Computed values

Crystal; Space group; Case; measured; Theory; Result
Cs2PdF6; Fm-3m; -; -; HSE06 hybrid DFT; calculated band gap 4.6 eV
B2 Fe1 Sc1; Pnma, orthorhombic; -; -; r2SCAN meta-GGA; "largest atomic magnetic moment 1.30 Bohr magnetons; saturation magnetic polarisation J_s 0.30 T; absolute DOS spin polarization at E_F 37 %; energetic preference for ferromagnetism over the lowest-lying alternative ordering 20 meV per magnetic atom"
B2 Ce1 Ru3; P6/mmm, hexagonal; -; volume = 13.19 Å³/atom (diffraction); r2SCAN meta-GGA; volume 13 Å^3/atom
Bi1 F6 K1 Rb2; Fm-3m, cubic; -; -; HSE06 hybrid DFT; ΔE_f -2.7 eV per atom
S5 Sc4 Tb1; R-3m, rhombohedral; -; -; r2SCAN with the coupling to phonons; Sommerfeld constant γ from r2SCAN 16.66 mJ/(mol K²)
B6 Ce1 Mn2; Immm, orthorhombic; -; -; DFT (PBE); "crystallographic density D_x 6.38 g/cc; E_hull (compound itself excluded from the hull) -50 meV per atom; E_coh 6.13 eV per atom; DOS at E_F 0.36 per eV per atom"
C2 Ca1 N2 S2; C2/c, monoclinic; -; -; HSE06 hybrid DFT; calculated band gap 4.6 eV
Ca2 I2 S3 Sn2; P-3m1, trigonal; -; -; rev-vdW-DF2; volume 29 Å^3/atom
Ac1 Cs2 La1 O4; P-3m1, trigonal; -; -; r2SCAN meta-GGA; ΔE_f -2.8 eV per atom
K2Cu2TiTe4; C222; temperature: 300; -; Boltzmann equation in PET-MAD, on a structure that the potential relaxed and DFT didn't; "relative coherence contribution to the lattice thermal conductivity at 300 K (BTE, machine-learned potential) 8 %; MLIP-BTE ratio of four-phonon to total scattering for heat-conducting modes at T = 300 K 14 %; phonon mean-free-path at a normalised accumulated thermal conductivity of 0.5 at 300 K (Peierls–Boltzmann equation, ML interatomic potential) 17.2 nm"
Te2 Tl1; I4/mmm, tetragonal; -; -; r2SCAN+rVV10; "highest Drude plasma frequency along any direction 8.39 eV; difference between the maximum and minimum plasma frequencies 7.93 eV"
C1 N1 Ti2; P4/mmm, tetragonal; -; -; r2SCAN meta-GGA; "crystallographic density D_x 5.14 g/cc; E_hull (compound itself excluded from the hull) 0 meV per atom; DOS at E_F 0.31 per eV per atom"
Cl9 Cs3 Ge1 Mn2; P63/mmc, hexagonal; -; -; r2SCAN+rVV10; volume 28 Å^3/atom
Ag1 In1 P2 Se6; R3, rhombohedral; -; Ag1 In1 P2 Se6 (P-31c): volume = 24.26 Å³/atom (diffraction); rev-vdW-DF2; volume 24 Å^3/atom
monoclinic InNbO4; -; -; -; r2SCAN meta-GGA; "crystallographic density D_x 6.22 g/cc; E_hull (compound itself excluded from the hull) -54 meV per atom; E_coh 5.88 eV per atom"
Ba1 Ga1 Si1; P-6m2, hexagonal; -; -; r2SCAN+rVV10; ΔE_f -0.6 eV per atom